Calculated properties

OFR2 predicts that Mo2SnN (R3m) has a density of states within about 0.2 eV of the Fermi level of 0.682 states/eV per atom and a mean Fermi velocity of 3.305 10⁵ m/s.

r²SCAN gives ZrIrCuZn (I-4m2) a resistivity times mean free path, ρλ (in the basal plane) of 19.35 10⁻¹⁶ Ω m² and a resistivity times mean free path, ρλ (along c) of 17.29 10⁻¹⁶ Ω m².

PET-MAD-S 1.6 (machine-learned potential) predicts that TaRh7 (Fm-3m) has a bulk modulus of 248 GPa.

PBEsol+DMFT gives ScTiCo2 (I4/mmm, tetragonal) a largest lasting moment of a d shell in the paramagnet of 0.382 μB, a largest instantaneous moment of a d shell of 1.625 μB and a mass enhancement of the quasiparticles of 1.607.

r2SCAN+D3(BJ) predicts that RbNa2SbO4 (I-42m) has an electron effective mass of 0.46 electron masses.

r²SCAN predicts that Ta2Ti (I4/mmm) has a density of states within about 0.2 eV of the Fermi level of 1.780 states/eV per atom and a mean Fermi velocity of 3.240 10⁵ m/s.

BLYP gives V2Nb4C3 (P-3m1, trigonal) (remark: doubtful: it includes the strain energy of another functional's geometry) a formation energy of -0.48 eV per atom.

GGA-PBEsol predicts that Ca3Nb2O8 (C2/m) (remark: without LO-TO splitting) has a highest zone-center phonon of 827 cm⁻¹.

DD-RSH-CAM+SOC gives SrF2 (strontium fluoride) (P-62m, hexagonal) (on the lattice of BaF2) a calculated band gap of 11.95 eV.

r²SCAN predicts that SrMg2InSn (I4mm, tetragonal) (+3.6% shear strain between [110] and [001]) has a density of states within about 0.2 eV of the Fermi level of 0.236 states/eV per atom, an energy relative to the unstrained cell of 3.886 meV/atom and a shear stress of 1.232 GPa.

GGA-PBEsol predicts that Ti2V3S4Se6 (P3m1, trigonal) has a magnetic moment of 0.12 μB per atom.

OFR2 predicts that YZrPb (P4/nmm, tetragonal) has a volume of 26.2 Å³ per atom.

GGA-PBEsol predicts that LaCu2Al3 (P6/mmm, hexagonal) has an elastic constant C33 of 185.6 GPa, an elastic constant C44 of 77.21 GPa, a Poisson's ratio (Hill average) of 0.238, a longitudinal speed of sound in a polycrystal of 5.747 km/s, a transverse speed of sound in a polycrystal of 3.371 km/s and an elastic Debye temperature of 430.1 K.

GGA-PBEsol predicts that ScAgGa (P-6m2, hexagonal) (+0.75% uniaxial strain along [1-100]) (remark: without LO-TO splitting) has a highest zone-center phonon of 215 cm⁻¹.

r²SCAN gives TiW2N3 (R32, rhombohedral) a lattice constant a of 4.947 Å, a lattice constant c of 16.82 Å, a density of 12.79 g/cm³ and a mean distance to the nearest neighbour of 2.151 Å.

HISS gives delafossite copper indium oxide (R-3m, rhombohedral) (+1.2% shear strain between [11-20] and [1-100]) a calculated smallest direct gap of 3.685 eV, an energy relative to the unstrained cell of 0.382 meV/atom and a shear stress of 0.755 GPa.

PET-OMat-S (machine-learned potential) gives Mg2SeS (P-4m2, tetragonal) (1 + 1 superlattice) a mean lattice thermal conductivity at 300 K of 16.31 W/(m K), a lattice thermal conductivity across the c axis at 300 K of 17.55 W/(m K), a lattice thermal conductivity along the c axis at 300 K of 13.83 W/(m K) and a mean lattice thermal conductivity at 300 K with a single isotope of each element of 17.24 W/(m K).

AM05 gives Ti3GaN2 (P63/mmc, hexagonal) a density of states within about 0.4 eV of the Fermi level of 0.484 states/eV per atom.

GGA-PBEsol predicts that Zn4SSe2Te (Cm, monoclinic) has an electron effective mass of 0.10 electron masses.

r²SCAN predicts that LiNi2P2 (I4/mmm, tetragonal) has a volume of 12.8 Å³ per atom. In experiments on LiNi2P2 (I4/mmm), the volume is 13.04 Å³/atom (diffraction).

MACE-MPA-0 (machine-learned potential) predicts that La2AlGaO6 (R-3, rhombohedral) has a highest zone-centre vibration of the computed cell of 687.6 cm⁻¹.

PBEsol+DMFT predicts that delafossite copper aluminum oxide (R-3m, rhombohedral) (+1.5% biaxial strain in the (10-10) plane, other dimensions held) has a largest lasting moment of a d shell in the paramagnet of 0.000 μB and a largest instantaneous moment of a d shell of 0.353 μB.

GGA-PBEsol gives Ba2HfZrO6 (Fm-3m, cubic) (at 10 GPa) a lowest optical phonon at the zone centre (negative if imaginary) of -75.18 cm⁻¹.

SevenNet-0 (machine-learned potential) gives VIrMn (P63/mmc) a lowest optical phonon at the zone centre (negative if imaginary) of -79.31 cm⁻¹.

HSE06 predicts that Ru5Ni (P-6m2, hexagonal) (+1.2% uniaxial strain along [1-100]) has a calculated band gap of 0.00 eV.

HSE06 gives CaLa2Zn (P4/mmm, tetragonal) (+0.8% biaxial strain in the (100) plane) a lowest optical phonon at the zone centre (negative if imaginary) of 77.22 cm⁻¹.

HSE06 gives PbClI (P3m1) (on the lattice of CaClI) a calculated smallest direct gap of 3.357 eV.

r²SCAN predicts that AlIn3SnO8 (Cm, monoclinic) has a density of 5.823 g/cm³, a mean distance to the nearest neighbour of 1.963 Å, a lattice constant b of 3.258 Å, a lattice constant c of 10.10 Å, a β of the conventional cell of 124.4 ° and a mean distance from In to its 4 nearest neighbours of 2.101 Å.

PET-MAD-S 1.6 (machine-learned potential) predicts that ScAlN2 (Pmc21, orthorhombic) (-0.75% uniaxial strain along [010]) (remark: doubtful: it relaxed to a cell whose proportions differ from the given one's by over 8%) has an energy relative to the unstrained cell of 0.229 meV/atom and a uniaxial stress, positive in tension of -0.914 GPa.

r2SCAN+D3(BJ) predicts that NbOBr2 (C2) has a formation energy of -1.90 eV per atom.

r²SCAN predicts that HfZr2 (P6/mmm, hexagonal) (-0.5% biaxial strain in the (0001) plane) has a density of states within about 0.2 eV of the Fermi level of 0.694 states/eV per atom, a mean Fermi velocity of 3.896 10⁵ m/s, an energy relative to the unstrained cell of 0.849 meV/atom and a mean in-plane stress, positive in tension of -1.217 GPa.

GGA-PBEsol gives Ba4PBiO (I4mm, tetragonal) a volume of 33.8 Å³ per atom.